{"compound": "trigonal BaMg2Sb2", "space_group": "P-3m1, #164", "method": "HSE06@PBE", "calculated smallest direct gap [eV]": 2.064}
{"compound": "rhombohedral YZnGaO4", "space_group": "R3m, #160", "system": "biaxial ε∥ = +1.6%, (10-10) plane", "method": "HSE", "calculated smallest direct gap [eV]": 4.094}
{"compound": "rhombohedral ordered Ga0.5Al1.5O3", "space_group": "R-3, #148", "system": "biaxial ε∥ = +2%, (0001) plane", "method": "HSE06@PBE", "calculated smallest direct gap [eV]": 6.263, "expt.": "Ga0.5Al1.5O3 (alloy, R-3c): band gap = 7.88 eV (film, XPS energy-loss onset)"}
{"compound": "CdSnO2", "space_group": "P4mm", "method": "r2SCAN+rVV10", "calculated smallest direct gap [eV]": 1.291}
{"compound": "monoclinic ordered GeS0.25Se0.5Te0.25", "space_group": "Pm, #6", "system": "[010] axis strained uniaxially by +3%", "method": "GLLB-SC", "calculated smallest direct gap [eV]": 1.033}
{"compound": "tetragonal ordered Ca0.5Ba0.5TiO3", "space_group": "P4mm, #99", "system": "in the CaPbTi2O6 lattice", "method": "GGA-PBEsol", "calculated smallest direct gap [eV]": 2.374}
{"compound": "tetragonal K2HgO2", "space_group": "I4/mmm, #139", "system": "uniaxial ε_[110] = +1%, ε⊥ = 0", "method": "WC", "calculated smallest direct gap [eV]": 2.225}
{"compound": "tetragonal ordered AlP0.8As0.2", "space_group": "I-4, #82", "method": "TPSS", "calculated smallest direct gap [eV]": 2.017}
{"compound": "w-boron nitride", "space_group": "P6_3mc, #186", "method": "r²SCAN", "calculated smallest direct gap [eV]": 8.896, "expt.": "BN (hexagonal layered, P63/mmc): smallest direct gap = 6.36 eV (film, 300 K, photocurrent excitation spectroscopy)"}
{"compound": "palladinite (palladium oxide)", "method": "PBE0", "calculated smallest direct gap [eV]": 1.673, "expt.": "band gap = 1.0 eV"}
{"compound": "rhombohedral Ta2Mo2O11", "space_group": "R-3m, #166", "method": "optB86b-vdW", "calculated smallest direct gap [eV]": 2.630}
{"compound": "AlBN2", "space_group": "P-6m2", "method": "HSE", "calculated smallest direct gap [eV]": 3.741}
{"compound": "tetragonal BaPbTi2O6", "space_group": "P4/mmm, #123", "method": "GW (G₀W₀@PBE)", "calculated smallest direct gap [eV]": 3.116}
{"compound": "trigonal ordered SnS0.5Se1.5", "space_group": "P-3m1, #164", "system": "P-3m1-type order, 12% pairs of dissimilar atoms", "method": "PBE+D3(BJ)", "calculated smallest direct gap [eV]": 0.876}
{"compound": "tetragonal titanium dioxide", "space_group": "P4_2/nmc, #137", "system": "in the HfO2 lattice", "method": "WC", "calculated smallest direct gap [eV]": 2.073, "expt.": "unstrained TiO2 (anatase, I41/amd): smallest direct gap = 3.5 eV"}
{"compound": "cubic Si3C5", "space_group": "P-43m, #215", "method": "HSE", "calculated smallest direct gap [eV]": 2.339}
{"compound": "defect chalcopyrite cadmium aluminum selenide", "space_group": "I-4, #82", "system": "biaxial ε∥ = +1.6%, (001) plane", "method": "PBE0@PBE", "calculated smallest direct gap [eV]": 3.631, "expt.": "unstrained CdAl2Se4 (I-4): band gap = 2.95 eV (single crystal, 295 K, transmittance and reflectance)"}
{"compound": "tetragonal Pb3Ti2SnO9", "space_group": "P4mm, #99", "method": "GGA-PBE", "calculated smallest direct gap [eV]": 2.007}
{"compound": "ordered Ge0.5Sn0.5Se2", "system": "isolated sheet", "method": "DFT-LDA", "calculated smallest direct gap [eV]": 0.309}
{"compound": "trigonal ordered Mg0.25Cd0.75S0.5Se0.5", "space_group": "P3m1, #156", "method": "GW (G₀W₀@PBEsol)", "calculated smallest direct gap [eV]": 1.794}
{"compound": "monoclinic ordered Si0.5Ge0.5", "space_group": "Cc, #9", "method": "PBE0@PBE", "calculated smallest direct gap [eV]": 1.736}
{"compound": "monoclinic ordered Mg0.25Cd0.25Zn0.5O", "space_group": "Pm, #6", "method": "HSE06@PBE", "calculated smallest direct gap [eV]": 2.251}
{"compound": "rhombohedral Li3SbTe3S", "space_group": "R3m, #160", "method": "HSE", "calculated smallest direct gap [eV]": 1.093}
{"compound": "trigonal GaAl2N3", "space_group": "P3m1, #156", "system": "P3m1-type order, 33% pairs of dissimilar atoms", "method": "HSE", "calculated smallest direct gap [eV]": 4.656, "expt.": "GaAl2N3 (alloy, P63mc): band gap = 4.87 eV (film, optical transmittance and reflectance)"}